First-principles data

formula, symmetry, system, measured, theory, remark, result
beta-InSe, P63/mmc, -, InSe (phase not stated): bulk modulus 24 GPa, PBEsol+D3(BJ), -, bulk modulus K 39 GPa
Mg2Y, "P6_3/mmc, No. 194", -, formation enthalpy -42.61 kJ/mol (calorimetry), MACE-MPA-0 (machine-learned potential), -, E_f -0.09 eV/atom
AsO4Sm, "I4_1/a, No. 88", -, -, PBEsol, -, largest on-site spin moment 4.963 μB
Ba2BiTaO6, R-3, -, "Ba2BiTaO6 (R-3): band gap 3.2 eV (film, 40 nm, optical absorption)", r2SCAN, -, calculated bandgap 2.87 eV
ordered In0.75Ga0.25S, "I-42m, No. 121", -, -, PBE, doubtful: the gap is so narrow that the bands may be inverted, electron effective mass m* 0.35 m₀
S2Zr, "P6_3mc, No. 186", -, -, optB88-vdW, -, G_Hill 22.48 GPa; Young's modulus (Voigt–Reuss–Hill average) 56.97 GPa; elastic modulus C11 135.6 GPa; elastic modulus C12 30.38 GPa; elastic modulus C13 12.91 GPa
rutile-type O2Zr, -, -, -, r2SCAN, doubtful, electron effective mass m* 0.80 m₀
SSeSn2Te4Zr, -, sheet, -, revPBE, doubtful: it includes the strain energy of another functional's geometry, E_f -0.44 eV/atom
ordered NbMoGe0.5Si3.5, "P4mm, No. 99", -, -, PBE, -, average DOS within approximately ±0.4 eV of the Fermi level 0.269 states/eV per atom
CrN2Ta, "P4/mmm, No. 123", +3% equibiaxial strain in (001), -, optB86b-vdW, -, magnetic moment per atom 0.64 μ_B/atom
AgCo, "Cmmm, No. 65", -, -, PBEsol, -, lattice constant a 2.792 Å; b 4.408 Å; lattice parameter c 4.505 Å; ρ_calc 9.990 g/cc; mean nearest-neighbour (NN) spacing 2.609 Å
B2 AlIr, -, under an applied pressure of 6 GPa, -, PET-OMat-S (machine-learned potential), -, mean atomic volume 13.4 A^3/atom
4H-Si, P63/mmc, "+3% biaxial strain in the (11-20) plane, other dimensions held", "unstrained Si (Fd-3m): smallest direct gap 3.5 eV (single crystal, approximate)", PBE0, -, calculated lowest direct bandgap 2.465 eV
BiNaO6Ti2, "R3, No. 146", "uniaxial [0001] strain of +1.6%, laterally clamped", -, r2SCAN, without LO-TO splitting, highest Γ-point phonon frequency 810 1/cm
ScInN2, P4/mmm, -, -, PBE, -, bulk modulus K 177 GPa
NiSc2SnO6, P-6m2, -, -, PBEsol, -, mean atomic volume 11.7 A^3/atom